Computed values

- CaAuAs, (11$\bar{2}$0) thin film, ~11 Å thick, indexed on the ordered crystal's axes, outermost As replaced by Bi: DFT-HSE06 DOS within ~0.2 eV of E$_F$ 0.242 states/eV per atom
- ordered Mg$_{1.5}$Cd$_{0.5}$Pt$_3$Si (R3m): N12 (remark: doubtful: the average over energy may be far from the value at the Fermi level itself, and can even change the other way) DOS within ~0.4 eV of E$_F$ 0.266 states/eV per atom
- glaserite-type K$_{1.5}$Na$_{0.5}$MoO$_4$ (P$\bar{3}$m1), neutral F at an interstitial site, relative to the pure elements, supercell of 42 atoms: r²SCAN+rVV10 energy of formation -1.29 eV
- Pd$_{13}$Tl$_9$ (P$\bar{3}$m1), neutral interstitial Pd, Tl-rich limit, 44-atom supercell: r²SCAN+SOC (remark: doubtful: it includes the strain energy of another functional's geometry) energy of formation 1.17 eV
- Ta2W3MoN6 (Cm), neutral W-on-Ta antisite (site 2 of 2), 36-atom cell, from the pure elements: MACE-MPA-0 (machine-learned potential) energy of formation 1.56 eV
- Sr$_2$Pd (0 0 1) surface (Pnma), 4.8 Å thick layer: DFT-r2SCAN work function 2.24 eV
- Mg$_5$PtZn$_4$ (P4/mmm), neutral missing Zn atom (8-fold site), 40-atom supercell: r²SCAN+SOC DOS within ~0.4 eV of E$_F$ 0.295 states/eV per atom
- SrAg$_2$Te$_2$ (11$\bar{2}$0) surface (P$\bar{3}$m1), 6.9 Å thick layer: r²SCAN+rVV10 valence band maximum below the vacuum level 4.48 eV
- ordered Cd$_{0.875}$Hg$_{0.125}$Se$_{0.875}$Te$_{0.125}$ (Cm), neutral missing Se atom (site 7 of 7), relative to the pure elements, supercell of 32 atoms: AM05 (remark: doubtful: it includes the strain energy of another functional's geometry) energy of formation 3.18 eV
- RaCd$_2$As$_2$ (11$\bar{2}$0) surface (P$\bar{3}$m1), 6.8 Å thick layer: DFT-HSE06 surface formation energy 0.53 J m-2
- UPtAl (P-62m), (10-10) surface, 17.8 Å film: DFT-PBEsol surface formation energy 1.90 J m-2
- Cu$_2$HfP$_2$ (11$\bar{2}$0) surface (P$\bar{3}$m1), 9.4 Å thick layer: DFT-HSE06 DOS within ~0.2 eV of E$_F$ 0.097 states/eV per atom
- Al$_2$S$_3$ (aluminium sulphide) (R$\bar{3}$), neutral missing S atom, Al-rich limit, 70-atom supercell: AM05 (remark: doubtful: it includes the strain energy of another functional's geometry) energy of formation 2.11 eV
- ordered Ba$_{0.5}$Sr$_{0.5}$PdP (P$\bar{3}$m1), S at the P position, 1/8 substitution: DFT-HSE06 ΔE$_{sub}$ -1.10 eV
- MnCr$_2$WO$_8$ (1 0 0) surface (Cmmm), 9.5 Å thick layer: PBEsol+DMFT (remark: not the ground state) maximum long-time d-shell magnetic moment in the paramagnetic phase 3.908 μB, largest instantaneous d-shell magnetic moment 3.974 μB
- Ti$_4$NbCo$_5$ (P4/mmm): DFT-PBEsol formation energy -0.36 eV/atom
- TiMoN (P4/nmm), neutral Ti vacancy, 24-atom cell, from the pure elements: SCAN+rVV10 (remark: doubtful: it includes the strain energy of another functional's geometry) energy of formation 4.41 eV
- InGaSe$_3$ (P2$_1$/m), 2D slab, 2 monolayers: r²SCAN+D3(BJ) hole eff. mass (directional harmonic avg.) 0.439 mₑ
- In8Se, (100) film, about 11 Å thick, with Fe for the outermost In: DFT-PBEsol total magnetic moment per atom 0.54 Bohr magnetons per atom
- Sr$_3$AsBi (Pmmn): DFT-HSE06 formation energy -1.16 eV/atom
- half-Heusler TiCoAs: DFT-HSE06 cell volume per atom 14.1 A^3/atom
- Zn$_3$STe$_2$ (P6$_3$mc): DFT-r2SCAN lattice parameter a 4.158 Å, unit-cell parameter c 20.45 Å
- CoPSe (cobalt phosphoselenide) (P2$_1$/c), (1 0 0) surface, 16.6 Å thick layer: DFT-PBEsol surface formation energy 0.69 J m-2
- delafossite CuGaO2 (R-3m), Au substituting for Ga, 25% Au: DFT-HSE06 unit-cell parameter c 17.07 Å, average of the 6 shortest interatomic distances from the doping site 2.189 Å, volume change per atom 7.104 %
- double perovskite barium indium tantalate: DFT-HSE06 lattice parameter a 8.290 Å; vs experiment: a = 8.282 Å
- SiC$_2$N$_4$ (Pn$\bar{3}$m), Mo at the Si position, 1/8 substitution: DFT-HSE06 ΔE$_{sub}$ 3.21 eV
- β-distrontium silicate, S at the O position (site 3 of 4), 1/16 substitution: DFT-PBEsol ΔE$_{sub}$ 3.60 eV
- V$_{10}$Si$_6$C (P$\bar{3}$1m), neutral antisite C on the Si sublattice, relative to the pure elements, supercell of 34 atoms: PET-OMAD-S (machine-learned potential) energy of formation 1.97 eV
- Rb$_2$FeI$_4$ (P2$_1$), Cl at the I position (site 1 of 4), 1/16 substitution: vdW-DF-cx total spin moment m$_s$ of the cell 16 μB, largest local magnetic moment (spin contribution) 3.470 μB
- AgIn$_4$ (1 1 0) surface (I4/m), 14.6 Å thick layer: optB88-vdW (remark: doubtful: the cells may differ in a second way, such as a distortion that only some of them made, so their differences needn't come from the stated change) work function 4.21 eV
- NbNiAs (0 0 1) surface (Pnma), 3.6 Å thick layer: DFT-HSE06 work function 3.85 eV
- ordered K$_{0.75}$Na$_{0.25}$HS (P1): GW (G0W0@HSE06) optical absorption threshold at 10 per micron 6.979 eV, optical reflectance for 589 nm light 4.276 %, refractive index at 589 nm 1.521, k (589 nm) 0.000, refractive index at 193 nm 1.770, k (193 nm) 0.108